MgPt₂Al₂ (space group P-3m1, No. 164) | PBE | net magnetic moment 0.00 μB/atom
CaV₂O₆ (space group C2/m, No. 12) | r2SCAN | electronic permittivity 3.93
Th₂PtSi₃ (space group Imm2, No. 44) | linear response in PBEsol | electron-phonon coupling λ 0.30
TiSb2 (space group I4/mcm) | r2SCAN | formation energy -0.42 eV/atom
Ra₃Ba (space group Pm-3m, No. 221) | PBEsol | volume 63.1 Å³/atom
t-ZrO₂ | r2SCAN | energy given off in reacting with ice 0.00 eV per molecule
LiCu₂Sn (space group P6₃/mmc, No. 194) | r2SCAN+rVV10 | net magnetic moment 0.00 μB/atom
tetragonal TlInSe2 (space group I4/mcm) | r2SCAN, of the electrons alone, at long wavelengths | birefringence 0.151 | refractive index 2.905; vs expt.: refractive index = 3.26 (at 1150 nm, along c, Sellmeier fit to earlier ellipsometry data)
CsRbNaPO₄ (space group P2₁/m, No. 11) | HSE06 | calculated least direct gap 5.95 eV
Lu₂WMoN₆ (space group Pc, No. 7) | r2SCAN+rVV10 | net magnetic moment 0.00 μB/atom
KAu₂Bi (space group P4/nmm, No. 129) | r2SCAN+rVV10 | mean electron effective mass 0.16 m_e
ThPtBe (space group P-6m2, No. 187) | r2SCAN | formation energy -0.81 eV/atom
LuIr₃B₂ (space group P6/mmm, No. 191) | r2SCAN | density 16.25 g/cm³ | energy above competing phases 5 meV/atom | cohesive energy 7.08 eV/atom | states at Fermi level 0.28 per eV per atom
BaGa₂Te₄ (space group Cccm, No. 66) | r2SCAN, from the elastic constants | longitudinal sound speed of a polycrystal 2.83 km/s | shear sound speed of a polycrystal 1.63 km/s | Debye temperature from the elastic constants 162 K
La₄AlCl₃ (space group Pm-3m, No. 221) | r2SCAN+rVV10 | calculated band gap 0.00 eV
RbCaF₃ (space group I4/mcm, No. 140) | HSE06 | static dielectric constant 10.2
MgCuIn (space group P-62m) | the RPA on formation and cohesion (on PBEsol's orbitals) (remark: from fcc In) | formation energy by the RPA -0.11 eV per atom
CaGd₂Al₂O₇ (space group I4/mmm, No. 139) | LDA | depth of absorption at 30.4 nm by TDDFT 12.9 nm | depth of absorption at 58.4 nm by TDDFT 8.7 nm | reflectance at 30.4 nm by TDDFT 2.96 % | reflectance at 58.4 nm by TDDFT 8.0 %
ZnZrO₃ (space group R3c, No. 161) | DD-r2SCANH with spin-orbit coupling | calculated band gap 6.38 eV
LuThO3I (space group P4/nmm) | r2SCAN+rVV10 | lowest optical vibration at Γ 42 cm⁻¹ | highest vibration at Γ, with the longitudinal shift 597 cm⁻¹ | least principal static permittivity 7.91
Ac₃In (space group Pm-3m, No. 221) | PBEsol | calculated band gap 0.00 eV
ZrCu₂Be₂ (space group I4/mmm, No. 139) | r2SCAN | formation energy -0.15 eV/atom
CaPdIn₂ (space group Cmcm, No. 63) | r2SCAN | net magnetic moment 0.00 μB/atom
KInCl2 (space group Cmcm) | DD-r2SCANH with spin-orbit coupling | excess of the least direct gap over the band gap by DD-r2SCANH 0.47 eV
InAlO₂ (space group P2₁3, No. 198) | HSE06 | volume 16.2 Å³/atom
Ba₂MnS₃ (space group Pnma, No. 62) | r2SCAN+rVV10 | hole mass in the heaviest direction 20.45 mₑ | holes' distance to the next band at their edge 0.15 eV | electrons' least distance to the next band, among the states near their edge 0.13 eV | holes' least distance to the next band, among the states near their edge 0.00 eV | distance from the electrons' edge to the other spin's 0.00 eV | distance from the holes' edge to the other spin's 0.00 eV
ThGa₂ (space group I4₁/amd, No. 141) | r2SCAN | density 9.27 g/cm³ | energy above competing phases -102 meV/atom | cohesive energy 4.61 eV/atom | states at Fermi level 0.13 per eV per atom
BaPb4(PO4)3(OH) (space group P63) | r2SCAN | formation energy -2.18 eV/atom
LiSrSnGe (space group Cmcm) | r2SCAN | density 4.91 g/cm³ | energy above competing phases 35 meV/atom | cohesive energy 3.20 eV/atom | states at Fermi level 0.33 per eV per atom
HgCl₄ (space group I4/m, No. 87) | r2SCAN+rVV10 | net magnetic moment 0.00 μB/atom
Zn₂Al₃Sb₃Se₂ (space group Imm2, No. 44) | HSE06 | net magnetic moment 0.00 μB/atom
Na₂Sr(CO₃)₂ (space group P1, No. 1) | r2SCAN, of the electrons alone, at long wavelengths | refractive index 1.571 | birefringence 0.141